First-principles data

1. Mn₆WO₁₂ (space group No. 148): HSE calculated least direct gap 2.49 eV, density 5.98 g/cm³, energy above competing phases 59 meV/atom
2. Hf2TiO5 (space group Pnma): r2SCAN+U volume 12.9 Å³/atom
3. CoScVS₄ (space group No. 74): r2SCAN+rVV10 formation energy -1.34 eV/atom
4. tetragonal perovskite BiCoO₃: r²SCAN volume 13.1 Å³/atom
5. Y2Fe4AlSi3 (space group Amm2): r²SCAN density 5.32 g/cm³, energy above competing phases 68 meV/atom, cohesive energy 4.92 eV/atom, states at Fermi level 0.47 per eV per atom
6. As₂O₅ (space group No. 15): r2SCAN+rVV10 density 5.06 g/cm³, energy above competing phases 68 meV/atom, cohesive energy 4.10 eV/atom [measured: As2O5 (P212121): cohesive energy = 4.0329 eV per atom (0 K); As2O5 (phase not stated): density = 4.32 g/cm³ (described as amorphous powder)]
7. DyFeO₃ (space group No. 161): hybrid HSE06, at 300 K with vibrations volume at 300 K with vibrations by HSE06 11.73 Å³ per atom [measured: DyFeO3 (Pnma): volume = 11.31 Å³/atom (293 K, diffraction)]
8. AlPO₄ (space group No. 3): DD-RSH-CAM calculated excess of the least direct gap over the band gap by DD-RSH-CAM 0.03 eV